Computed values

Bi4Si3O12 (I-43d) | vdW-DF2 | volume: 15.6 Å³/atom [experiment: volume 14.38 Å³/atom (diffraction)]
rocksalt hafnium(IV) carbide (Fm-3m) | HSE | volume: 12.5 Å³/atom
LuNiSi3 (Cmmm) | HSE | volume: 15.6 Å³/atom
full-Heusler Ru2TiSi | PET-OMATPES (a learned potential that was trained on r2SCAN), at its own relaxed structure and not DFT's | volume: 13.3 Å³/atom
C-type dysprosium sesquioxide | BEEF-vdW | volume: 15.4 Å³/atom [experiment: volume 15.01 Å³/atom (diffraction)]
BaLa2In2Se7 (Pbam) | HSE | volume: 27.9 Å³/atom
CsSbS2 (P2_1/c) | revPBE | volume: 49.4 Å³/atom [experiment: volume 32.64 Å³/atom (diffraction)]
red bronze KMo3O9 (C2/m) | vdW-DF-cx | volume: 13.7 Å³/atom [experiment: volume 13.59 Å³/atom (diffraction)]
NaV2O4 (C2/c) | PBE+D3 | volume: 11.4 Å³/atom [experiment: volume 11.58 Å³/atom (293 K, diffraction)]
cobalt diphosphide (P2_1/c) | revPBE+D3 | volume: 12.4 Å³/atom
orthorhombic palladium diselenide | PBE+D3 | volume: 19.7 Å³/atom [experiment: volume 21.20 Å³/atom (diffraction)]
calcite-type iron(II) carbonate | PBEsol, at 300 K with vibrations, on the crystal relaxed again in that | volume: 9.5 Å³/atom [experiment: volume 9.76 Å³/atom (diffraction)]